crystal, space group, case, functional, remark, result, lab value
tetragonal Cu3AgCl4, "I-42m, no. 121", -, PBEsol, -, bulk modulus 56 GPa, -
orthorhombic Mg2SO, "Cmmm, no. 65", +1.8% shear strain between [010] and [100], r2SCAN+D3(BJ)-ATM, without LO-TO splitting, highest phonon wavenumber at q = 0 (without LO–TO splitting) 556 cm^-1, -
orthorhombic CoPt3O6, "Cmmm, no. 65", at 4 GPa, r2SCAN, not the ground state, highest spin moment of any atom 2.659 μB, -
hexagonal ScZrSnC, "P6_3mc, no. 186", -, MACE-MPA-0 (machine-learned potential), -, minimum optical phonon frequency ω_min at the Γ point (imaginary modes negative) 57.47 cm^-1, -
Ga6P2As3Sb, Pmm2, -, r2SCAN, -, calculated minimum direct band gap 0.720 eV, -
Zr2Ge, I4/mcm, -, PET-MAD-S 1.6 (machine-learned potential), -, minimum optical phonon frequency ω_min at the Γ point (imaginary modes negative) 110.0 cm^-1, -
cubic TiRu3, "Pm-3m, no. 221", -, optB88-vdW, -, electronic density of states near the Fermi level (within about 0.2 eV) 1.182 states/eV per atom; mean magnitude of the group velocity on the Fermi surface 4.263 10⁵ m/s, -
Cr3PtN, Pm-3m, -, PBEsol+DMFT, -, maximum long-time d-shell magnetic moment in the paramagnetic phase 0.914 μB; largest instantaneous d-electron local moment 2.244 μB; mass enhancement m*/m 1.944, -
orthorhombic Cs2AuP, "Cmcm, no. 63", -, PBEsol, doubtful, average electronic part of the relative permittivity 7.590; isotropically averaged refractive index n(λ → ∞) 2.755, -
orthorhombic MgZn2SeTe2, "Imm2, no. 44", -, PBEsol, -, static dielectric constant ε_0 10.0, -
LaTaNbCu2, I-4m2, -, PET-OMAD-S (machine-learned potential), -, formation energy from the elements 0.23 eV/atom, -
monoclinic wolframite-type CuWO4, P2/c, "+3% biaxial strain in the (010) plane, other dimensions held", vdW-DF-cx, "not the ground state; doubtful: the run may have ended in a false, metastable or unconverged electronic or spin state", electronic density of states near the Fermi level (within about 0.4 eV) 0.444 states/eV per atom; highest spin moment of any atom 0.000 μB, "unstrained CuWO4 (triclinic cuproscheelite, P-1): ordered moment 0.67 μB (for Cu)"
cubic K2LiYI6, "Fm-3m, no. 225", -, HSE06, -, atomic volume 42.2 Å³/atom, -
monoclinic Ba2V3O9, "P2_1, no. 4", +0.75% uniaxial strain along [001], HSEsol, -, atomic volume 14.6 Å³/atom, unstrained Ba2V3O9 (P21): volume 14.70 Å³/atom (diffraction)
In3Ga4P6As, R3m, +3% biaxial strain in the (0001) plane, HSE06, -, calculated band gap E_g 1.13 eV, -
monoclinic bismuth orthovanadate, "C2/m, no. 12", -, SevenNet-l3i5 (machine-learned potential), -, atomic volume 17.0 Å³/atom, BiVO4 (Pbcn): volume 13.44 Å³/atom (diffraction)
Ba3Sr, I4/mmm, -, HSE03, -, atomic volume 65.3 Å³/atom, -
cubic NaAg3ZrSe4, "P-43m, no. 215", +1% biaxial strain in the (111) plane, PBEsol, -, atomic volume 27.0 Å³/atom, -
tetragonal SrCu2Te2, "I4/mmm, no. 139", -1.2% uniaxial strain along [100], HSE12s+SOC, -, minimum optical phonon frequency ω_min at the Γ point (imaginary modes negative) 53.31 cm^-1, -
rhombohedral ScAsO3, "R3m, no. 160", -, r2SCAN, -, static dielectric constant ε_0 9.3, -
rhombohedral ScZn2SbO6, "R3, no. 146", -, MACE-MPA-0 (machine-learned potential), -, formation energy from the elements -2.11 eV/atom, -
tetragonal LaPtSiN, "P4/nmm, no. 129", -, r2SCAN, -, atomic volume 16.8 Å³/atom, -
Ti2N2O, Cmc21, -, OFR2, doubtful, harmonic average of the effective mass of holes over crystal directions 1.996 m0, -
beta-digallium triselenide, "Cc, no. 9", -, DD-r2SCANH, -, calculated band gap E_g 2.43 eV, "band gap 1.96 eV (β, 300 K, indirect, electroabsorption)"
CsH2I, Pmmn, -, PBEsol, -, formation energy from the elements -0.85 eV/atom, -
tetragonal TaPt, "P4/nmm, no. 129", -, PBEsol, -, stiffness matrix element C13 190.9 GPa; stiffness matrix element C33 371.1 GPa; stiffness matrix element C44 135.0 GPa; Drude plasma energy ħω_p averaged over directions 5.125 eV; in-plane Drude plasma frequency 5.584 eV; c-axis unscreened plasma energy 4.054 eV, -
tetragonal Ti3Cu2, "I4/mmm, no. 139", -, PBEsol, doubtful, c-axis unscreened plasma energy 2.938 eV, -
orthorhombic TaPd2, "Immm, no. 71", -1.5% biaxial strain in the (100) plane, SevenNet-l3i5 (machine-learned potential), without LO-TO splitting, highest phonon wavenumber at q = 0 (without LO–TO splitting) 211 cm^-1, -
TaNb2Mn3, P4/mmm, -, LDA, -, atomic volume 13.5 Å³/atom, -
ZrAgAl, P-6m2, +0.75% uniaxial strain along [0001], MACE-MPA-0 (machine-learned potential), -, atomic volume 18.9 Å³/atom, -
rhombohedral CaMgS2, "R-3m, no. 166", -, PET-OMat-S (machine-learned potential), -, formation energy from the elements -1.77 eV/atom, -
ScAl3N4, Amm2, -0.8% uniaxial strain along [010], DD-r2SCANH, -, calculated minimum direct band gap 5.001 eV, -